compound	symmetry	case	functional	remark	result	observed
TiSn$_{3}$S$_{8}$	Pm, No. 6	-0.8% biaxial strain in the (001) plane	r²SCAN+rVV10	-	calculated minimum direct band gap 0.837 eV	-
zincblende gallium mononitride	-	+3% uniaxial strain along [111]	Tersoff (force field)	-	strain energy E$_{s}$ 10.04 meV per atom; σ$_{uniaxial}$ (tensile > 0) 9.477 GPa	-
elemental iron	Fm$\bar{3}$m, No. 225	+1.6% biaxial strain in the (001) plane, other dimensions held	DFT (PBE)	doubtful	average DOS within approximately ±0.2 eV of the Fermi level 1.824 states/eV per atom; avg. Fermi velocity v$_{F}$ 3.388 10⁵ m/s; strain energy E$_{s}$ 10.59 meV per atom; average in-plane stress (σ$_{xx}$ + σ$_{yy}$)/2 (tensile > 0) 9.397 GPa	-
ordered Ge$_{0.5}$Sn$_{0.5}$O$_{2}$	Cmmm, No. 65	-	rigid-ion Morse (force field)	-	volume per atom 11 Å³ per atom	-
AlB$_{3}$P$_{4}$	P$\bar{4}$3m, No. 215	-	DFT (PBE)	-	reciprocal of the direction-averaged inverse hole effective mass 0.296 m0	-
rutile germanium(IV) oxide	-	started as rutile	GW (G0W0@PBE)	-	calculated minimum direct band gap 3.296 eV	band gap = 4.68 eV (rutile, 10 K, optical absorption)
In$_{2}$GeSiO$_{7}$	Cm, No. 8	-	SevenNet-0 (machine-learned potential)	-	volume per atom 13 Å³ per atom	-
ordered WS$_{1.25}$Se$_{0.75}$	Cm, No. 8	-	PBE+D3(BJ)	-	shortest bond length from W to its first coordination sphere 2.406 Å; longest center-to-vertex distance in the W coordination polyhedron 2.538 Å	-
YSc2GaN4	P4/mmm	-	DFT-LDA	-	elastic stiffness constant C$_{44}$ 132.4 GPa; Voigt-Reuss-Hill Poisson ratio ν$_{VRH}$ 0.227; polycrystalline longitudinal sound velocity 8.315 km s⁻¹; polycrystalline transverse sound velocity 4.945 km s⁻¹; Debye temperature derived from elastic moduli 722.6 K	-
CaPbTi$_{2}$O$_{6}$	P4mm, No. 99	-	DFT (PBE)	-	formation enthalpy -2.7 eV atom⁻¹	-
SnGeHfSiO$_{8}$	Imm2, No. 44	-	DFT (PBEsol)	-	polycrystalline transverse sound velocity 4.081 km s⁻¹; Debye temperature derived from elastic moduli 619.4 K	-
Hf$_{2}$Si$_{6}$C$_{5}$Ge$_{3}$	P3m1, No. 156	-	r2SCAN meta-GGA	doubtful: the average over energy may be far from the value at the Fermi level itself, and can even change the other way	average DOS within approximately ±0.4 eV of the Fermi level 0.218 states/eV per atom	-